{"compound": "MgScYO₄", "space_group": "Aem2", "system": "pressure: 12 GPa", "method": "r2SCAN", "average volume per atom [Å3/atom]": 11}
{"compound": "TaVO₅", "space_group": "Cm", "system": "uniaxially strained by +1.5% along [100]", "method": "PET-OMAD-S (machine-learned potential)", "average volume per atom [Å3/atom]": 13, "measured": "unstrained TaVO5 (Pnma): volume 16.19 Å³/atom (diffraction)"}
{"compound": "GdB₃C₃", "space_group": "R3m", "method": "PBEsol", "average volume per atom [Å3/atom]": 10}
{"compound": "MoC", "space_group": "F-43m", "method": "PET-MAD-S 1.6 (machine-learned potential)", "average volume per atom [Å3/atom]": 13}
{"compound": "CdSnO₂", "space_group": "P4mm", "method": "rev-vdW-DF2", "average volume per atom [Å3/atom]": 17}
{"compound": "W₃VS₇Se", "space_group": "P3m1", "system": "(0001)-plane biaxial strain: +1.2%", "method": "PBE+D3(BJ)", "average volume per atom [Å3/atom]": 18}
{"compound": "W2Mo2S3Se5", "space_group": "P3m1", "system": "-1.5% biaxial strain in the (0001) plane", "method": "PBE+D3(BJ)", "average volume per atom [Å3/atom]": 18}
{"compound": "Zn5S3Se2", "space_group": "I-4m2", "method": "PBEsol", "average volume per atom [Å3/atom]": 20}
{"compound": "ordered Cd₀.₅Zn₀.₅S", "space_group": "P3m1", "system": "pressure: 6 GPa", "method": "MACE-MPA-0 (machine-learned potential)", "average volume per atom [Å3/atom]": 21}
{"compound": "PtTa₄C₄Sn", "space_group": "P3m1", "system": "pressure: 4.5 GPa", "method": "LAK", "average volume per atom [Å3/atom]": 16}
{"compound": "HfZrWNb₂N₅", "space_group": "Imm2", "method": "PBE", "average volume per atom [Å3/atom]": 11}
{"compound": "B₄Sb₃P", "space_group": "P4̄3m", "method": "r2SCAN", "average volume per atom [Å3/atom]": 16}
{"compound": "W₂GeSiO₈", "space_group": "P3m1", "method": "PBEsol", "average volume per atom [Å3/atom]": 22}
{"compound": "PdAgNiIn", "space_group": "P3m1", "method": "PET-OMat-S (machine-learned potential)", "average volume per atom [Å3/atom]": 17}
{"compound": "CaSrHf₂O₆", "space_group": "Pmm2", "method": "r2SCAN", "average volume per atom [Å3/atom]": 14}
{"compound": "Ta₂Nb₄AsP₅", "space_group": "Imm2", "system": "uniaxially strained by +1% along [001]", "method": "r2SCAN", "average volume per atom [Å3/atom]": 16}